HfNb2N3 (P-3m1, No. 164) was studied in PBEsol (remark: doubtful: it includes the strain energy of another functional's geometry), where its formation enthalpy equals -1.6 eV per atom.
Mg3Cr6Pt5Cd (R3m, No. 160) was studied in PBE, where its formation enthalpy equals 0.1 eV per atom.
NiAg3 (Pmm2) was studied in PET-OMat-S (machine-learned potential), where its V/N equals 16 Å³ per atom.
Within PBEsol, Fe2Co3Ni3 (P4mm, No. 99) (under uniaxial strain of +1% in the [001] direction) is found to have a DOS within ~0.2 eV of EF of 0.829 states/eV per atom, a spin polarization ratio near the Fermi energy of -53.87 % and a maximum site-projected spin moment of 2.692 μ_B.
rutile VO2 (P42/mnm) was studied in LDA, where its lowest ω_opt(Γ) (< 0 if imaginary) equals -144.5 cm^-1.
ScMnCo (Imma, No. 74) (+1.12% [010]/[001] shear strain) was studied in PBEsol (remark: not the ground state), where its average distance from each atom to its closest neighbor equals 2.476 Å, its minimum first-shell coordination distance d_min of Mn equals 2.276 Å and its largest Mn–ligand distance in the first coordination shell equals 2.436 Å.
TaNbN2 (Pmmn) (at 10 GPa) was studied in PBE, where its largest Nb–ligand distance in the first coordination shell equals 2.221 Å and its ΔV/V0 equals -2.944 %.
Ba2ZrPbO6 (P4/mmm) was studied in vdW-DF-C09, where its CBM effective mass equals 0.27 m_e.
Experimentally, unstrained ZnO (P63mc) has a volume of 11.90 Å³/atom (293 K, diffraction). Within PET-OMAD-S (machine-learned potential), BCT-zinc(II) oxide (under biaxial strain of +1% in the (001) plane) is found to have a V/N of 12 Å³ per atom.
A two-dimensional crystal of Ge2SSe (biaxial strain ε∥ = -2%) was studied in WC (remark: doubtful), where its CBM effective mass equals 0.16 m_e.
Experimentally, TaP (α) has a density of 11.04 g/cm³ (X-ray). Within PBE, tantalum monophosphide (P-6m2, No. 187) is found to have a calculated density of 11.05 g/cm^3, an average distance from each atom to its closest neighbor of 2.541 Å, a lattice parameter a of 3.321 Å, a lattice parameter c of 3.336 Å and a mean bond length between the P site and its 6 nearest neighbours of 2.541 Å.
TaNbMo2 (Pmmm, No. 47) (+1.5% [010]/[001] shear strain) was studied in PBEsol, where its average distance from each atom to its closest neighbor equals 2.742 Å, its minimum first-shell coordination distance d_min of Nb equals 2.742 Å and its largest Nb–ligand distance in the first coordination shell equals 2.792 Å.